Calculated properties

When Hg5STe4 (Imm2) is calculated with DFT (PBEsol) (remark: without LO-TO splitting), the highest zone-center phonon is 239 cm⁻¹.
We ran r2SCAN meta-GGA on Ni3P (I-4) (+2.4% uniaxial strain along [001]) and found that its lattice constant a is 8.790 Å, its lattice constant c is 4.428 Å, its density is 8.038 g/cm³, its mean distance to the nearest neighbour is 2.213 Å, its shortest distance from Ni to its first shell of neighbours is 2.187 Å and its longest distance from Ni to its first shell of neighbours is 3.009 Å. As measured, unstrained Ni3P (I-4) has a density of 7.833 g/cm³ (x-ray). As measured, unstrained Ni3P (Ni3P type, I-4) has a = 8.956 Å (XRD).
When monoclinic Au₂GaInSe₂Te₂ (C2) is calculated with HSE06 hybrid DFT, the calculated band gap is 0.18 eV.
When monoclinic S₄Te₂VZr₂ (Cm) is calculated with r2SCAN+D3(BJ), the formation energy is -1.32 eV per atom.
When orthorhombic AuCdY₄Zn₂ (Pmm2) (ε_biax = +1.5% in the (100) plane) is calculated with r2SCAN meta-GGA, the lattice constant a is 3.569 Å, the lattice constant b is 5.180 Å, the lattice constant c is 10.33 Å, the density is 6.918 g/cm³, the mean distance to the nearest neighbour is 3.096 Å and the shortest distance from Au to its first shell of neighbours is 3.107 Å.
When trigonal S₇SeSn₂Ta₂ (P3m1) (P = 2 GPa) is calculated with DFT-LDA, the volume is 19.4 Å³ per atom.
When orthorhombic C₃H₅Br₅NNb (Pna2₁) is calculated with rVV10, the bulk modulus is 12 GPa.
We ran PBEsol+SOC on orthorhombic Fe₃MnNi₅Pd (Pmm2) and found that its magnetic moment is 1.39 μB per atom.
When rhombohedral F₆InP (R3̄) is calculated with HSE06 hybrid DFT, the calculated smallest direct gap is 6.062 eV and the hole mass (harmonic mean over directions) is 3.709 m_e.
We ran HSE06 hybrid DFT on tetragonal GeTaY (P4/nmm) and found that its elastic constant C33 is 202.8 GPa, its elastic constant C44 is 70.89 GPa and its Poisson's ratio (Hill average) is 0.294.
We ran HSE06+D3 on triclinic C₁₃H₆S₁₂ (P1̄) (P = 0.5 GPa) and found that its lattice constant a is 6.431 Å, its lattice constant b is 9.052 Å, its lattice constant c is 17.34 Å, its density is 1.940 g/cm³, its mean distance to the nearest neighbour is 1.421 Å and its shortest distance from S to its first shell of neighbours is 1.727 Å.
We ran AM05 on orthorhombic O₃PbTi (Amm2) and found that its calculated smallest direct gap is 2.248 eV.
We ran DFT (PBEsol) on cubic Br₂Cu (Pa3̄) and found that its volume is 20.8 Å³ per atom. In experiments on Br2Cu (C2/m), the volume is 25.58 Å³/atom (293 K, diffraction).
When Pd9NiAg2 (P4/mmm) (-3% biaxial strain in the (001) plane) is calculated with r2SCAN meta-GGA (remark: doubtful), the energy relative to the unstrained cell is 14.68 meV/atom and the mean in-plane stress, positive in tension is -5.574 GPa.
When tetragonal Al₃La₂Ni₄Si (P4̄m2) is calculated with PET-OMat-S (machine-learned potential), the volume is 17.3 Å³ per atom.
When tetragonal Ni₈Zr (I4/mmm) (fixed ZrIr₈ cell) is calculated with PBEsol+DMFT, the largest lasting moment of a d shell in the paramagnet is 0.369 μB, the largest instantaneous moment of a d shell is 1.047 μB and the mass enhancement of the quasiparticles is 2.663.